First-principles data

crystal; space group; case; theory; result; measured
zirconium titanate; P-42_1m; uniaxial ε_[001] = +2%, ε⊥ = 0; evGW0@r2SCAN; theoretical smallest direct gap 4.346 eV; unstrained ZrTiO4 (alloy, Pbcn): band gap 3.65 eV (diffuse reflectance at room temperature)
ZnSr2F6; I4/mmm; -; WC; theoretical smallest direct gap 5.752 eV; -
TlRhVLi; F-43m; keeping the LiTaRhTl lattice; HSE; theoretical smallest direct gap 0.895 eV; -
orthorhombic-I zirconium oxide; -; +0.8% equibiaxial strain in (001); evGW0@PBEsol; theoretical smallest direct gap 5.631 eV; unstrained ZrO2 (monoclinic, P21/c): smallest direct gap 5.3 eV (electron energy loss spectroscopy)
tin(IV) selenide; P2_1/c; -; HSE06+D3; theoretical smallest direct gap 2.436 eV; SnSe2 (P-3m1): smallest direct gap 1.62 eV (optical measurement)
SnZnY2O6; C2/m; under an applied pressure of 5 GPa; WC; theoretical smallest direct gap 2.790 eV; -
Al4GaInSb4P2; Cm; -; EV93; theoretical smallest direct gap 0.487 eV; -
Bi2Al3P3S3; Pmm2; -; N12-SX; theoretical smallest direct gap 0.768 eV; -
NbTa3O10; Cm; -1.6% equibiaxial strain in (001); vdW-DF-cx; theoretical smallest direct gap 2.432 eV; -
InAl4As4Sb; R3m; -1% biaxial strain in the (0001) plane; SCAN; theoretical smallest direct gap 0.926 eV; -
Al4NPAs2; P3m1; under an applied pressure of 2 GPa; HSE; theoretical smallest direct gap 0.605 eV; -
K2NaGeOF5; I4mm; +1.5% biaxial strain in the (110) plane; GW (G0W0 from r2SCAN); theoretical smallest direct gap 7.223 eV; -
Zr3HfCa4S12; Pm; -; B1WC; theoretical smallest direct gap 1.555 eV; -
RbLiAg2Te2; P-3m1; -; HSE; theoretical smallest direct gap 1.424 eV; -
Zn4PbS3Se2; I-4m2; -; DD-r2SCANH; theoretical smallest direct gap 2.309 eV; -
KCO2H; Cmcm; -1% equibiaxial strain in (100); HSE; "theoretical smallest direct gap 6.226 eV; median energy of the optical transitions 14.78 eV; energy relative to the unstrained cell 0.503 meV/atom; mean in-plane stress, positive in tension -0.358 GPa"; -